T2-Al2C2Mg, -2.4% biaxial strain in the (11-20) plane by LDA → volume per atom 10.7 Å³/atom [expt.: unstrained Al2C2Mg (P-3m1): volume 11.49 Å³/atom (298 K, diffraction)]